[r2SCAN] (202̄1)-oriented hexagonal Zr₃GeC₂ surface (P6₃/mmc): surface energy = 2.01 J/m2
[r2SCAN] monoclinic In₄Sc₆CuAg₄Li₅O₂₀ (C2/m): net moment = 0.00 μB/atom
[r2SCAN] cubic Rh₈Fe₁₅B₆ (Fm3̄m): largest atomic moment = 3.35 μB, magnetisation = 1.63 T, size of the spin polarisation at Fermi level = 44 %, lead of parallel spins over the best other order = 68 meV per magnetic atom
[r2SCAN] triclinic AgPd₁₄CsBS₂ (P1): energy of formation = -0.23 eV/atom
[r2SCAN+rVV10] orthorhombic Nb₂BC (Cmcm): net moment = 0.00 μB/atom
[HSE06+D3] rhombohedral gallium telluride (GaTe) (R3m): calculated least direct gap = 1.33 eV, density = 5.71 g/cm³; vs experimental value: GaTe (P63/mmc): smallest direct gap 1.45 eV (film, optical transmission); GaTe (monoclinic, C2/m): density 5.44 g/cm³
[r2SCAN] tetragonal ZnSr₂Ge₂O₇ (P4̄2₁m): shear modulus = 38.4 GPa, Young's modulus = 100 GPa
[r2SCAN] hexagonal MoV₂CrN₅ (P6₃mc): density = 6.75 g/cm³, cohesive energy = 5.53 eV/atom, states at Fermi level = 0.277 per eV per atom
[r2SCAN] tetragonal Fe₃Mn₂As₄ (P4₂/m): shear modulus = 45 GPa, Young's modulus = 110 GPa
[HSE06] CsPt5IrTe2S10 (P2/m): calculated least direct gap = 1.93 eV
[r2SCAN] tetragonal Nb₃Si: net moment = 0.00 μB/atom
[r2SCAN+rVV10] monoclinic Zr₂Rb₃I₇ (P2/m): elongation of the equilibrium shape = 1.43, flatness of the equilibrium shape = 1.72, share of the equilibrium shape on its main form of face = 46 %, mean surface energy of the equilibrium shape = 0.20 J/m², formation energy of a 5 nm particle = -1.288 eV per atom, sphericity of the equilibrium shape = 0.80
[r2SCAN+U] NiNb2O6 (Pbcn): bulk modulus = 166 GPa
[r2SCAN] triclinic Cs₁₁Sb₃O₁₃ (P1), O interstitial: binding energy of one added O atom = 1.34 eV, volume that one added O atom takes up = -9.7 Å³, change of the cell's net moment with one O atom added = 0.00 μB
[PBEsol] rhombohedral GaCu₇La₆O₁₄ (R3̄): bulk modulus = 111 GPa
[evGW0 from r2SCAN] TlInP2 (I-42d): least direct gap by evGW0 = 0.33 eV